Calculations on Co3FeN8Sr4 [Cm, No. 8] with PET-OMat-S (machine-learned potential) yield an average volume per atom of 14.1 Å3/atom.

With DFT-r2SCAN, we obtain for ordered HgS0.75Te0.25 [Pm, No. 6] an average volume per atom of 28.3 Å3/atom.

Calculations on Mo3Sb2V3 [R32, No. 155] with DFT-r2SCAN yield an average volume per atom of 15.6 Å3/atom.

With PET-OMat-S (machine-learned potential), we obtain for PdNi2 [P-3m1] an average volume per atom of 12.5 Å3/atom.

With PET-MAD-S 1.6 (machine-learned potential), we obtain for AlGaLi2Se4 [P-42m, No. 111] an average volume per atom of 23.0 Å3/atom.

With DFT-PBEsol, we obtain for FePd3Ti4 [P4/mmm, No. 123] an average volume per atom of 14.4 Å3/atom.

Calculations on Al2La2Pd [C2/m, No. 12] with DFT-r2SCAN yield an average volume per atom of 24.2 Å3/atom.

With PET-OMAD-S (machine-learned potential), we obtain for GeSc5Se5 [C2/m, No. 12] an average volume per atom of 21.4 Å3/atom.

With DFT-PBEsol, we obtain for CoIr3Nb4Pb4 [P-43m, No. 215] an average volume per atom of 19.8 Å3/atom.

With DFT-PBEsol, we obtain for BiPu4Sb3 [Pm-3m, No. 221] an average volume per atom of 29.7 Å3/atom.

With DFT-r2SCAN, we obtain for BiPdTe [P213, No. 198] an average volume per atom of 25.4 Å3/atom.

With r2SCAN+D3(BJ), we obtain for CaLa4MgZn6 [I4/mmm, No. 139] an average volume per atom of 24.0 Å3/atom.

With DFT-r2SCAN, we obtain for AlCu2Nb3Rh2 [Pmm2, No. 25] an average volume per atom of 15.1 Å3/atom.

With DFT-PBEsol, we obtain for AgGa3La2Pd4 [P-4m2, No. 115] an average volume per atom of 19.2 Å3/atom.

Calculations on Ir4Pt5 [I4/mmm] with DFT-r2SCAN yield an average volume per atom of 14.8 Å3/atom.

With MEAM (force field), we obtain for VNi5 [C2/m] an average volume per atom of 11.7 Å3/atom.

Calculations on GeNi2Pd2Ru4Si7 [Cm, No. 8] with DFT-PBEsol yield an average volume per atom of 13.4 Å3/atom.

With rVV10, we obtain for Hf4NbS10 [C2/m] an average volume per atom of 22.1 Å3/atom.

With DFT-HSE06, we obtain for Co4Cu2Nb5Ta [I4/mmm, No. 139] an average volume per atom of 14.1 Å3/atom.

With DFT-HSE06, we obtain for Cl4KTl [I41/a, No. 88] an average volume per atom of 32.2 Å3/atom. Experimentally, Cl4KTl (I41/a) has a volume of 30.33 Å³/atom (diffraction).

With DFT-PBEsol, we obtain for AuBa8In2 [C2/m, No. 12] an average volume per atom of 41.6 Å3/atom.

With DFT-HSE06, we obtain for Al2Cu2NiPtTa2 [P-4m2, No. 115] an average volume per atom of 14.2 Å3/atom.

Calculations on Mg5MnPt6 [Immm, No. 71] with DFT-PBEsol yield an average volume per atom of 15.2 Å3/atom.

With DFT-PBEsol, we obtain for MgSnSb2 [I-42d] an average volume per atom of 34.3 Å3/atom.